Calculations on double perovskite YBa2SbO6 [Fm-3m, #225] with r2SCAN meta-GGA yield a magnetization M of 0.00 μB/atom.

With r2SCAN+rVV10, we obtain for InNi2Th2 [P4/mbm, #127] a magnetization M of 0.00 μB/atom.

Calculations on tetragonal Mn2Sb [P4/nmm] with r2SCAN meta-GGA (remark: the magnetic order is undecided) yield a magnetization M of 0.29 μB/atom. As measured, Mn2Sb (P4/nmm) has a saturation moment per atom of 0.553 μB (polycrystal, SQUID magnetometry).

Calculations on LuIn3 [Pm-3m] with GGA-PBE yield a magnetization M of 0.00 μB/atom.

With r2SCAN+rVV10, we obtain for SnTa3RbSb4 [P6/mmm, #191] a magnetization M of 0.00 μB/atom.

With r2SCAN meta-GGA, we obtain for Ga4Rh4Nd [P4/nmm, #129] (remark: 4f moments left out) a magnetization M of 0.00 μB/atom.

Calculations on Al3USi [P2/m, #10] with r2SCAN meta-GGA yield a magnetization M of 0.00 μB/atom.

Calculations on LiLa2FeO6 [C2/m] with r2SCAN+U yield a magnetization M of 0.00 μB/atom.

With r2SCAN+U, we obtain for cubic strontium fluoride a magnetization M of 0.00 μB/atom.

Calculations on CsAs4O6Br [P6/mmm] with optB86b-vdW yield a magnetization M of 0.00 μB/atom.

With r2SCAN meta-GGA, we obtain for D8m pentatungsten trisilicide a magnetization M of 0.00 μB/atom.

Calculations on CoLaC [Cmcm, #63] with r2SCAN+rVV10 yield a magnetization M of 0.36 μB/atom.

Calculations on rock-salt BaSe [Fm-3m] with r2SCAN+rVV10 yield a magnetization M of 0.00 μB/atom.

Calculations on CaCu2S2 [P-3m1] with r2SCAN+rVV10 yield a magnetization M of 0.00 μB/atom.

With r2SCAN meta-GGA, we obtain for ULaTe2 [P4/mmm, #123] a magnetization M of 0.00 μB/atom.

Calculations on half-Heusler NiErSb [F-43m, #216] with r2SCAN meta-GGA (remark: 4f moments left out) yield a magnetization M of 0.00 μB/atom.